Calculated properties

1. WCrMn4 [F-43m], Ni substituting for Cr, 1 in 4: DFT (LDA) (remark: doubtful: it includes the strain energy of another functional's geometry) substitution energy E_sub -0.05 eV
2. monoclinic MnFe2PtNi2 [Pm], lithium at the nickel position (Li_{Ni}) (next to 6 Fe, 2 Mn, 3 Ni and 1 Pt), with 25% lithium: DFT-PBEsol a 4.415 angstrom, b-axis lattice constant 2.625 angstrom, unit-cell edge length c 6.254 angstrom, mean dopant–neighbour distance over the 12 closest atoms 2.568 angstrom, lattice volume change on a per-atom basis 0.510 %
3. Na2ZrCl6 [R-3], sheet, 1 layer: r²SCAN+D3(BJ) (remark: doubtful) CBM effective mass 2.68 m_0
4. chalcopyrite CuGaTe2 [I-42d], silver at the copper position (Ag_{Cu}), 1 out of 10: RS-DDH calculated largest spacing between adjacent energy levels near the Fermi level 1.048 eV, calculated highest occupied to lowest unoccupied eigenvalue gap 1.048 eV [experimental value: undoped CuGaTe2 (I-42d): band gap = 1.24 eV (at about 300 K)]
5. LaIr3Pt2 [P6/mmm], K substituting for La, 1 in 6: DFT-HSE06 (remark: doubtful) substitution energy E_sub 5.24 eV
6. rhombohedral FeZnSn2O6 [R3], neutral oxygen vacancy (V_{O}) (site 1 of 2), relative to the pure elements, supercell of 40 atoms: WC (remark: doubtful: it includes the strain energy of another functional's geometry) formation energy E_f 3.97 eV
7. orthorhombic UPO4Cl [Cmcm]: DFT-HSE06 (remark: doubtful: it includes the strain energy of another functional's geometry) formation energy per atom -2.84 eV atom⁻¹
8. tetragonal CsCuF3(100) [P4/mbm], slab thickness = 6.4 Å: DFT-HSE06 (remark: doubtful: this k-mesh is coarse for a metal) E_vac − E_VBM 7.85 eV
9. monoclinic BaSiGe [P2/c]: DFT-r2SCAN volume per atom 26.7 Å³ per atom
10. orthorhombic SnGe5 [Pmm2]: DFT-PBEsol density of electronic states g(E) within roughly 0.4 eV on either side of the Fermi level 0.068 states/eV per atom
11. hexagonal Ni2Ge [P-62m]: HSE12s density of electronic states g(E) within roughly 0.4 eV on either side of the Fermi level 0.247 states/eV per atom
12. tetragonal KNa2VO4(100) [I-42m], slab thickness = 14.3 Å: r²SCAN+rVV10 E_vac − E_VBM 6.52 eV